Simulation summary

monoclinic CaMgF₄ [C2/c] was studied in r²SCAN, where its V/N equals 12.2 A^3/atom.
rhombohedral CsNi₂S₄ [R3̄m] was studied in GGA-PBE, where its V/N equals 23.4 A^3/atom.
Within r²SCAN, tetragonal K₂ZnSiO₄ [I4̄] is found to have a V/N of 14.4 A^3/atom.
C15 ThIr₂ was studied in r²SCAN, where its V/N equals 18.8 A^3/atom. As measured, it has a volume of 18.73 Å³/atom (diffraction).
orthorhombic KPdPb [Pnma] was studied in r²SCAN, where its V/N equals 26.6 A^3/atom.
trigonal Na₃ErCl₆ [P3̄c1] was studied in r²SCAN, where its V/N equals 25.5 A^3/atom. Experiment gives Na3ErCl6 (P21/c) a volume of 25.21 Å³/atom (diffraction).
Within r2SCAN+rVV10, Zr6CCl12 [R-3] is found to have a V/N of 22.5 A^3/atom.
monoclinic Pt₁₁Bi [C2/m] was studied in r2SCAN+rVV10, where its V/N equals 16.1 A^3/atom.
Within r2SCAN+rVV10, RbSrCl3 [Pnma] is found to have a V/N of 32.6 A^3/atom.
monoclinic Mg₃Cu₅As₄ [Pm] was studied in GGA-PBE, where its V/N equals 16.6 A^3/atom.
Within r²SCAN, hexagonal zinc(II) oxide [P6₃mc] is found to have a V/N of 11.8 A^3/atom.
Within r2SCAN+rVV10, WTe2 [Pmn21] is found to have a V/N of 26.3 A^3/atom.
Within r²SCAN, BaGd3Pt4 [Pmmn] is found to have a V/N of 24.5 A^3/atom.
Within r²SCAN, CsCl-type LaAg is found to have a V/N of 27.8 A^3/atom. In experiments on it, the volume is 26.58 Å³/atom (diffraction).
hexagonal Ta₂Se₃ [P6̄m2] (NM calculation) was studied in r2SCAN+rVV10, where its V/N equals 21.2 A^3/atom.
Within r²SCAN, trigonal MoNi₂P₃ [P3̄m1] is found to have a V/N of 13.0 A^3/atom.
tetragonal V₃B₂ [P4/mbm] was studied in r²SCAN, where its V/N equals 9.8 A^3/atom. Measurements on it find a volume of 10.02 Å³/atom (diffraction).
C15b YMgNi₄ was studied in r²SCAN, where its V/N equals 13.9 A^3/atom.
Within r2SCAN+rVV10, monoclinic Ba₂P₇I [P2₁/m] is found to have a V/N of 28.6 A^3/atom.
tetragonal CsRu₂Sb₂ [I4/mmm] was studied in r2SCAN+rVV10, where its V/N equals 27.5 A^3/atom.
Within r2SCAN+rVV10, orthorhombic ThNi [Pnma] is found to have a V/N of 21.1 A^3/atom. When ThNi (Pnma) is measured, the volume is 21.84 Å³/atom (diffraction).
Within HSE06+D3, monoclinic TaOBr₂ [C2/m] is found to have a V/N of 21.9 A^3/atom.
rhombohedral Ag₂ZrCl₆ [R3̄] was studied in r2SCAN+rVV10, where its V/N equals 24.0 A^3/atom.
monoclinic zirconium pyroarsenate [P2₁/c] was studied in r²SCAN, where its V/N equals 16.0 A^3/atom.